Calculated properties

Task: estimate the PBE result for BaCaHf₂O₆ (space group P4/mmm, no. 123).
Answer: elastic stiffness constant C33 330.2 GPa, elastic stiffness constant C44 68.90 GPa, Hill-averaged Poisson ratio 0.263, aggregate compressional wave velocity VP 6.222 km/s, shear sound speed (polycrystalline) 3.531 km/s and elastic-constant Debye temperature TD 481.5 K

Task: estimate the r2SCAN result for rock-salt AgCl (at 2 GPa).
Answer: harmonic mean of the directional hole effective masses 0.679 mₑ and melting point 667.5 K
When AgCl (Fm-3m) at ambient pressure is measured, the melting point is 455 °C, or 728 K (approximate).

Q: What does GW (G₀W₀@PBE) give for rock-salt CdS?
A: The calculated band gap is 0.87 eV.
Experimentally, CdS (phase not stated) has a band gap of 2.4 eV (bulk macrocrystals).

Q: What does WC give for PdCrO₂ (space group C2/m, no. 12) (+3% [010] uniaxial strain)?
A: The net spin moment is 0.00 μB/atom.

Q: What does PBE give for zinc-blende InSb (space group F-43m) (+1% uniaxial strain along [001], other dimensions held)?
A: The energy difference ΔE with respect to the unstrained lattice is 0.586 meV/atom and the σ_uniaxial (tensile > 0) is 0.524 GPa.

Q: What does WC give for InN (space group F-43m)?
A: The average volume per atom is 15.9 Å^3/atom.
When InN (P63mc) is measured, the volume is 15.39 Å³/atom (diffraction).

Q: What does PBE give for LaY₂LuO₆ (space group P3m1, no. 156) (+4.5% [0001] uniaxial strain)?
A: The energy difference ΔE with respect to the unstrained lattice is 9.661 meV/atom and the σ_uniaxial (tensile > 0) is 5.018 GPa.

Q: What does MEAM (force field) give for Co₁₅Al₄ (space group P4/mmm, no. 123)?
A: The min. optical phonon freq. at Γ (imag. as negative) is 70.63 cm^-1.

Task: estimate the LDA result for ordered Hf₀.₅Zr₀.₅O₂ (space group P4̄m2, no. 115) ((001)-plane biaxial strain: +2.4%).
Answer: energy difference ΔE with respect to the unstrained lattice 22.89 meV/atom and mean in-plane stress (negative in compression) 13.74 GPa

Task: estimate the PBEsol+SOC result for a free-standing 2D crystal of TiWS₂Se₂ (remark: doubtful).
Answer: WF 5.25 eV

Q: What does PBE give for Al4P3As (space group R3m) (+1.5% shear strain between [0001] and [11-20])?
A: The static dielectric constant is 10.7.

Q: What does AM05 give for Mg₂SnSiO₆ (space group Cm, no. 8)?
A: The elastic-constant Debye temperature TD is 463.3 K.